HSEsol gives Pb4Sn2S4TeSe in Amm2 a calculated minimum direct band gap of 1.180 eV. HSE06@PBE predicts that LiYPCl in R3m (+2.25% biaxial strain in the (0001) plane) has a calculated minimum direct band gap of 3.291 eV. r²SCAN+rVV10 predicts that CsGeBrI2 in P4/mmm has a calculated minimum direct band gap of 0.558 eV. HSE gives a sheet of SnGeSe2 (+2% biaxial strain in its plane) a calculated minimum direct band gap of 1.549 eV. r²SCAN predicts that O6TiZr2 in P-3m1 has a calculated minimum direct band gap of 2.457 eV. Experimentally, AlGaO3 (alloy, R-3c) has a band gap of 6.45 eV (film, XPS energy-loss onset). HSE06@PBE gives AlGaO3 in R-3 ((0001) plane strained biaxially by +1.5%) a calculated minimum direct band gap of 5.551 eV. vdW-DF-C09 gives BaO6PbSn2 in Amm2 (+1.6% equibiaxial strain in (001), other strain components zero) a calculated minimum direct band gap of 0.850 eV. In the lab, CSi (cubic, F-43m) shows a smallest direct gap of 6.0 eV (300 K). LDA predicts that CSi in Amm2 has a calculated minimum direct band gap of 0.319 eV. GGA-PBE gives Hf2ZrTiO8 in Pmm2 (at 3 GPa) a calculated minimum direct band gap of 2.875 eV. HSE gives CHf in R3m a calculated minimum direct band gap of 1.416 eV. Experimentally, unstrained N4Si3 (Fd-3m) has a band gap of 4.85 eV (powder, soft X-ray emission and absorption). r²SCAN predicts that β-N4Si3 in P6_3/m ((0001) plane strained biaxially by +1%) has a calculated minimum direct band gap of 5.166 eV. GW (G₀W₀@PBE) gives CdTe2Zn in P3m1 a calculated minimum direct band gap of 1.325 eV. HSE06@PBE gives W4SSe7 in Pm a calculated minimum direct band gap of 1.543 eV. vdW-DF-cx gives Al3B5N8 in Pmm2 (pressure: 2 GPa) a calculated minimum direct band gap of 3.037 eV. PBE0@PBE gives BaCaZr2O6 in P4/mmm a calculated minimum direct band gap of 6.167 eV. GGA-PBE gives CdMg3O4 in Pm-3m (with the lattice vectors of Mg3ZnO4) a calculated minimum direct band gap of 3.848 eV.